Simulation summary

Formula  Space group  Case  Functional  Remark  Result  measured
Ga5Al3N7P  P3m1  Ge substituting for Ga (site 3 of 5), 1 in 15  PBEsol  -  substitutional energy 2.46 eV  -
NiAuSnSb  P3m1  -  HISS+SOC  -  computed VBM–CBM gap 0.00 eV  -
ZrTiB4  P6/mmm  (11-20) surface, 9.3 Å film  HSE06  doubtful: it includes the strain energy of another functional's geometry  specific surface energy 4.05 J/m2  -
RbAlPH(11-20)  P63mc  slab thickness = 4.0 Å  PBEsol  -  conduction band minimum below the vacuum level 1.52 eV  -
Au5Ag2In6Sb2  P1  Pb_In (site 4 of 6), 1 of 12 replaced  PBEsol  -  electronic density of states near the Fermi level (within about 0.4 eV) 0.325 states/eV per atom  -
MgPb3SnS5(11-20)  R3m  slab thickness = 4.0 Å  PBEsol  -  E_vac − E_VBM 4.95 eV  -
La7LuSi8O28  P1  -  PBEsol  doubtful  hole conductivity effective mass (directional harmonic mean) 2.424 m_e  -
CaF2  Fm-3m  (311) surface, 16.3 Å film  PBEsol  -  computed smallest direct gap 5.997 eV  bulk CaF2 (Fm-3m): smallest direct gap 12.1 eV (far-UV reflectance)